According to r²SCAN+D3(BJ), P<sub>2</sub>Sb<sub>2</sub>S<sub>3</sub> [R-3m] (remark: without LO-TO splitting) has a top zone-centre optical mode of 448 cm^-1. According to rSCAN, ordered Mg<sub>0.8</sub>Zn<sub>0.2</sub>O [I4/m] (remark: doubtful: it includes the strain energy of another functional's geometry) has a formation energy of -2.77 eV atom⁻¹. According to HSE06, MgCd3SeTe3 [R3m] (+1.2% shear strain between [11-20] and [0001]) has a lowest optical-branch frequency at the BZ center (negative for an imaginary mode) of 25.54 cm^-1. At the GGA-PBEsol level, AgLi<sub>2</sub>PS<sub>4</sub> [I-42m] (remark: without LO-TO splitting) shows a top zone-centre optical mode of 523 cm^-1. According to r²SCAN, FeCr2S4 [C2/m] (at 12 GPa) has a V/N of 12.5 Å³/atom. Measurements on FeCr2S4 (Fd-3m) at ambient pressure find a volume of 17.85 Å³/atom (diffraction). According to GGA-PBEsol, ordered Mg<sub>0.5</sub>Zn<sub>0.5</sub>S<sub>0.5</sub>Se<sub>0.5</sub> [R3m] (biaxial ε<sub>∥</sub> = -1.6%, (10-10) plane) has a V/N of 22.1 Å³/atom. At the vdW-DF-C09 level, KCaBr3 [Cmcm] shows a formation energy of -2.39 eV atom⁻¹. At the r²SCAN level, BaIrRhO<sub>6</sub> (barium iridium rhodium oxide) [P312] (uniaxially strained by +1% along [0001]) shows a lattice constant a of 5.266 Å, a lattice parameter c of 5.622 Å, a crystallographic density D<sub>x</sub> of 6.498 g/cc, a ⟨d<sub>NN</sub>⟩ of 2.018 Å and a strain averaged over the two transverse directions of -0.148 %. According to GLLB-SC, Ba<sub>3</sub>SrNb<sub>2</sub>O<sub>9</sub> (barium strontium niobium oxide) [P-3m1] (biaxial ε<sub>∥</sub> = -1.2%, (0001) plane) has a calculated E<sub>g</sub> of 5.67 eV. According to SevenNet-l3i5 (machine-learned potential), LiSrAs (lithium strontium arsenide) [P-6m2] has a lowest optical-branch frequency at the BZ center (negative for an imaginary mode) of 74.81 cm^-1. According to MACE-MPA-0 (machine-learned potential), the Y-Co-Al compound YCoAl<sub>5</sub> [P4/mmm] (uniaxially strained by +1% along [100]) has an elastic strain energy of 0.971 meV/atom and a σ (uniaxial, tension positive) of 1.801 GPa. At the mBEEF level, CdIn<sub>2</sub>SiAs<sub>2</sub>P<sub>2</sub> [Fmm2] (remark: doubtful: it includes the strain energy of another functional's geometry) shows a formation energy of -0.26 eV atom⁻¹. According to GGA-PBEsol, ZnSnSb2 [I-42d] (-3% uniaxial strain along [110]) has a lowest optical-branch frequency at the BZ center (negative for an imaginary mode) of 41.63 cm^-1. According to HSE06, Li<sub>3</sub>NbSe<sub>2</sub>Te<sub>2</sub> [Cmm2] has an average electron effective mass of 1.37 m0. At the r²SCAN level, CaF2-type NiSi<sub>2</sub> (biaxial ε<sub>∥</sub> = +2%, (001) plane) shows a V/N of 13.2 Å³/atom. Measurements on unstrained NiSi2 (Fm-3m) find a volume of 13.17 Å³/atom (diffraction). According to GGA-PBEsol, the V-Cu compound VCu<sub>3</sub> [Fm-3m] has a ν (Hill average) of 0.352.